Simulation summary

Cu in Fm-3m, neutral Cu vacancy, 27-atom cell, from the pure elements / GFN1-xTB (tight binding) / defect formation energy 0.19 eV [lab value: Cu (fcc, Fm-3m): vacancy formation energy 1.24 eV (positron annihilation)]
indium orthoniobate in P2/c, (001) slab, 5.2 Å film / HSE06@PBE / ionisation energy 8.21 eV
ordered Zn0.5Cd0.5Ge0.5Si0.5O3 in R3 / PBEsol (remark: doubtful) / direction-averaged hole mass mh (harmonic mean) 2.201 m0
Co3RuSi8 in Pm-3m / PET-OMat-S (machine-learned potential) / average volume per atom 13.6 Å3/atom
titanium monosilicide in Cmmm, (010) slab, 8.2 Å film / LDA / electronic density of states near the Fermi level (within about 0.2 eV) 0.877 states/eV per atom
zinc telluride in P6422, As substituting for Te (As_{Te}), 8.33% As / r²SCAN / cell parameter a 4.280 Å / unit-cell parameter c 9.556 Å / average bond length at the dopant site (4 nearest neighbors) 2.446 Å / per-atom volume change ΔV/V0 -2.125 %
tetragonal yttrium oxide fluoride, (100) slab, 5.7 Å film / HSE06@PBE / theoretical direct band gap 5.348 eV [lab value: bulk YOF (R-3m): band gap 7.2 eV (powder)]
RuVO4 in Cmmm, (100) slab, 9.8 Å film / optB88-vdW / vacuum work function 5.38 eV
Mo2RuIrO8 in Cmmm, neutral O vacancy (V_{O}) (next to 1 Ir, 1 Mo and 1 Ru), 24-atom cell / PBE / electronic density of states near the Fermi level (within about 0.4 eV) 0.472 states/eV per atom
HfSe in P-6m2, (11-20) slab, 5.2 Å film / PBEsol / theoretical VBM–CBM gap 0.00 eV
Ca4PSbO in I4mm / HSE06 / theoretical VBM–CBM gap 1.86 eV
Mn2S3O in Pmn21 / PBEsol (remark: not the ground state) / formation enthalpy -0.75 eV/atom
W2Cr2CN in P4mm, neutral C antisite on the N site (C_{N}), 24-atom cell / PBE / electronic density of states near the Fermi level (within about 0.4 eV) 0.471 states/eV per atom
3R-molybdenum(IV) selenide, two-dimensional structure, 1 layer / HSE06@PBE / theoretical VBM–CBM gap 2.10 eV [lab value: MoSe2 (R3m): optical gap 1.54 eV (nanostructure, 1 layer, photoluminescence)]
ordered Hf0.2Ti0.8N in R-3m, neutral Ti antisite on the Hf site (Ti_{Hf}), 40-atom cell, from the pure elements / PBE (remark: doubtful: it includes the strain energy of another functional's geometry) / defect formation energy -0.20 eV
soda niter (NaNO3) / HSE06@PBE / theoretical maximum bandgap in the neighbourhood of the Fermi energy 5.216 eV / theoretical gap between the highest occupied and lowest unoccupied levels 5.216 eV